Computed values

Compound	Space group	System	Method	Remark	Result	experimental value
Hf2TiOs2Au2	I4/mmm, No. 139	-	r2SCAN	-	E_form -0.61 eV atom⁻¹	-
Pd2PtAl6	I4/mcm	-	r2SCAN	-	bulk modulus B 129 GPa	-
NaSc3O5	C2/m, No. 12	-	r2SCAN+rVV10	-	ρ 3.46 g/cm³; cohesion energy 6.58 eV atom⁻¹	-
AgAl5S8	P-42m	-	r2SCAN+rVV10	-	magnetization M 0.00 Bohr magnetons per atom	-
CuBe7Zn4	P-3m1, No. 164	-	r2SCAN	-	bulk modulus B 122 GPa	-
KLaF4	Pnma, No. 62	-	r2SCAN	-	E_form -4.03 eV atom⁻¹	-
Mg4MnTaN6	Fdd2	(010) surface	r2SCAN	-	vacuum work function 4.66 eV	-
ordered Mg0.5Zn0.5BeTe2	Pc, No. 7	-	r2SCAN+rVV10	-	magnetization M 0.00 Bohr magnetons per atom	-
Ge3MoTe3O2F16	C2	-	DD-r2SCANH with spin-orbit coupling	-	theoretical band gap 3.67 eV	-
Ca2Bi12Se7S14	R-3, No. 148	(0001) surface	r2SCAN	-	r2SCAN energy change on adsorption of H2O without dissociation -0.32 eV	-
Ta2VO3(AsO4)3	P-1, No. 2	(0 0 1) surface	HSE06, as a correction to r2SCAN+rVV10	-	E_vac − E_VBM (HSE06) 10.49 eV	-
Rb2CaF4	I4/mmm, No. 139	-	r2SCAN	-	ρ 3.48 g/cm³; E_hull (compound itself excluded from the hull) 6 meV/atom; cohesion energy 4.49 eV atom⁻¹	-
ZnGaSbTe	Pmn2_1, No. 31	-	DD-r2SCANH with spin-orbit coupling	-	theoretical band gap 1.33 eV	-
Hf4AlN2	Cmcm	-	r2SCAN	-	magnetization M 0.00 Bohr magnetons per atom	-
AgOsO3	R-3c	neutral O vacancy	r2SCAN	-	change in total supercell magnetisation on introducing a vacancy 0.00 μB	-
La2IrI2	R-3m, No. 166	-	r2SCAN	the magnetic order is undecided	magnetization M 0.17 Bohr magnetons per atom	-
Cs2C2O4	P21/c	-	r2SCAN+rVV10	-	bulk modulus B 27 GPa	-
Hg3(BF4)2S2	R-3m, No. 166	-	HSE06+D3	-	E_form -2.02 eV atom⁻¹	-
InTaN2	Pbca	-	r2SCAN	-	average volume per atom 17.6 Å³ per atom	-
Mg3In2Sn3As8	P-42m, No. 111	-	r2SCAN+rVV10	-	E_form -0.37 eV atom⁻¹	-
Ba2BiVO6	Cmc21	(130) surface	r2SCAN	-	ionization potential (IP) 4.57 eV	-
B1 CdS	-	-	r2SCANh	-	average volume per atom 20.2 Å³ per atom	CdS (F-43m): volume = 24.81 Å³/atom (diffraction)
rhombohedral Sb2Se3	-	-	r2SCAN+D4	-	E_form -0.27 eV atom⁻¹	Sb2Se3 (phase not stated): formation enthalpy = -133 kJ/mol (298.15 K, derived from enthalpy of mixing at 935 K, liquid mixing calorimetry)
hexagonal Ge2Sb2Te5	P-3m1, No. 164	-	HSE06	-	theoretical minimum direct energy gap 0.60 eV	optical gap = 0.5 eV (hexagonal)